Q: What does GGA-PBEsol give for ordered NiSi$_{0.25}$Ge$_{0.75}$ (No. 8)?
A: The lattice parameter along the a axis is 11.56 angstrom, the b is 3.718 angstrom, the cell length c is 4.872 angstrom, the mass per unit volume is 7.770 g/cm³, the mean distance to the closest neighbouring atom is 2.374 angstrom and the conventional-cell β is 101.0 °.

Task: estimate the r2SCAN+rVV10 result for Zn$_{2}$Cd$_{2}$S$_{3}$Se (No. 156).
Answer: average electron effective mass 0.16 m_0

Q: What does GGA-PBEsol give for In₄TeSeS₂ (Fmm2)?
A: The lattice parameter along the a axis is 6.744 angstrom, the b is 11.35 angstrom, the cell length c is 11.20 angstrom, the mass per unit volume is 5.660 g/cm³ and the mean distance to the closest neighbouring atom is 2.768 angstrom.

Q: What does rev-vdW-DF2 give for ordered GeS$_{0.25}$Se$_{0.75}$ (No. 6) (-2.4% (001) biaxial strain, out-of-plane dimension fixed)?
A: The calculated minimum direct band gap is 0.603 eV.

Q: What does PET-OMAD-S (machine-learned potential) give for TiMoSeS (P3m1) (+1.5% uniaxial strain along [11-20])?
A: The strain energy is 1.802 meV atom⁻¹ and the axial stress under uniaxial loading (tensile positive) is 2.566 GPa.

Q: What does GGA-PBEsol give for ordered Hg$_{1.5}$Cd$_{1.5}$Sb$_{2}$ (No. 111) (under 6 GPa pressure)?
A: The mass per unit volume is 8.604 g/cm³, the mean distance to the closest neighbouring atom is 2.811 angstrom and the mean distance between the mercury site and the 4 closest atoms is 2.829 angstrom.

Q: What does r2SCAN+rVV10 give for 2H-TaS$_{2}$?
A: The mean density of states in a window of roughly ±0.2 eV centred on E$_{F}$ is 0.725 states/eV per atom.

Task: estimate the LDA result for Zn$_{3}$GeO$_{4}$ (No. 8) (constrained to the Sn$_{3}$GeO$_{4}$ lattice) (remark: doubtful).
Answer: mean density of states in a window of roughly ±0.2 eV centred on E$_{F}$ 0.082 states/eV per atom

In the lab, unstrained LiHS (Pmc21) shows a volume of 15.81 Å³/atom (diffraction).
Task: estimate the MACE-MPA-0 (machine-learned potential) result for LiHS (No. 26) (-1% [010] uniaxial strain).
Answer: volume per atom 16 Å^3/atom

Q: What does WC give for HfGeO4 (Cmmm)?
A: The calculated minimum direct band gap is 1.433 eV.

Q: What does PBE+D3(BJ) give for ordered InP$_{0.25}$As$_{0.75}$ (No. 121)?
A: The formation enthalpy is -0.2 eV/atom.

Task: estimate the PBE+D3(BJ) result for Sb4S3Se3 (P21/m) (+1% biaxial strain in the (001) plane).
Answer: average electron effective mass 0.40 m_0

Task: estimate the SevenNet-l3i5 (machine-learned potential) result for RuMnTi$_{2}$ (No. 123).
Answer: elastic tensor component C$_{44}$ 20.64 GPa, Poisson's ratio (Hill) 0.416, aggregate compressional wave velocity V$_{P}$ 5.447 km/s, polycrystalline shear wave velocity 2.067 km/s and θ$_{D}$^el 288.5 K

Task: estimate the LDA result for PtVS$_{4}$ (No. 10).
Answer: volume per atom 17 Å^3/atom

Q: What does GW (G0W0 from PBE) give for Al$_{2}$GaP$_{3}$ (No. 156)?
A: The calculated band-gap energy is 2.2 eV.

Task: estimate the GGA-PBE result for KMgAs (P4/nmm) (remark: doubtful).
Answer: m$_{h}$* (harmonic average over directions) 0.655 m_0

Task: estimate the LDA (VWN) result for VCrS$_{4}$ (No. 187) (+1.5% isotropic strain within the (0001) plane).
Answer: mean density of states in a window of roughly ±0.2 eV centred on E$_{F}$ 0.519 states/eV per atom and maximum site-projected spin moment 0.000 Bohr magnetons

Q: What does HSE06@PBE give for H2ZnSO5 (P-1) (-2.4% biaxial strain in the (100) plane)?
A: The calculated band-gap energy is 6.8 eV.

Task: estimate the GGA-PBEsol result for Eu2HgCd (Fm-3m) (on the lattice of Eu2HgIn).
Answer: Fermi-surface average of v$_{F}$ 2.914 10⁵ m/s and maximum site-projected spin moment 6.778 Bohr magnetons

Task: estimate the r2SCAN+rVV10 result for ordered Sc$_{0.75}$Al$_{0.25}$N (No. 44).
Answer: calculated minimum direct band gap 2.282 eV

Q: What does GGA-PBE give for Ta$_{2}$MgSrN$_{4}$ (No. 119)?
A: The lattice parameter along the a axis is 4.580 angstrom, the cell length c is 9.246 angstrom, the mass per unit volume is 9.075 g/cm³ and the mean distance to the closest neighbouring atom is 2.183 angstrom.

Q: What does GFN1-xTB (tight binding) give for In$_{4}$GaP$_{4}$As (No. 160) (remark: without LO-TO splitting)?
A: The highest Γ-point phonon frequency is 363 cm-1.

In experiments on unstrained RbBSe3 (P21/c), the volume is 26.77 Å³/atom (diffraction).
Task: estimate the GGA-PBE result for RbBSe$_{3}$ (No. 14) (+1.6% isotropic strain within the (100) plane).
Answer: volume per atom 30 Å^3/atom

Q: What does PET-MAD-S 1.6 (machine-learned potential) give for HfSiC2 (P63mc)?
A: The formation enthalpy is -0.2 eV/atom.

Q: What does HSE06@PBE give for a sheet of CdF2?
A: The ionisation energy is 10.3 eV.

Task: estimate the GGA-PBEsol result for Al$_{3}$Ga$_{2}$P$_{2}$As$_{3}$ (No. 160) (+3% [1-100] uniaxial strain).
Answer: average electron effective mass 0.13 m_0

Task: estimate the GGA-PBEsol result for TiIr3O8 (Cmmm) (+1% uniaxial strain along [001]).
Answer: mean density of states in a window of roughly ±0.4 eV centred on E$_{F}$ 0.407 states/eV per atom, strain energy 1.152 meV atom⁻¹ and axial stress under uniaxial loading (tensile positive) 3.593 GPa

In experiments on unstrained FeAsS (P21/c), the band gap is 0.78 eV.
Task: estimate the GGA-PBEsol result for arsenopyrite (FeAsS) (-1% isotropic strain within the (100) plane).
Answer: calculated minimum direct band gap 0.976 eV

Task: estimate the PW91 result for BiAlPd$_{4}$Y$_{4}$ (No. 83) (+1.5% [100] uniaxial strain).
Answer: mean density of states in a window of roughly ±0.2 eV centred on E$_{F}$ 0.583 states/eV per atom and axial stress under uniaxial loading (tensile positive) 1.158 GPa

Q: What does GGA-PBE give for Co$_{12}$MoNb$_{3}$ (No. 123) (+2% isotropic strain within the (001) plane)?
A: The perpendicular strain ε$_{⊥}$ along the (001) normal is -1.797 %.

Task: estimate the GGA-PBE result for Al$_{2}$CuCo (No. 26) (remark: doubtful: it includes the strain energy of another functional's geometry).
Answer: formation enthalpy -0.3 eV/atom

Task: estimate the GGA-PBE result for ordered Ge$_{0.4}$Si$_{0.6}$ (No. 166).
Answer: volume per atom 22 Å^3/atom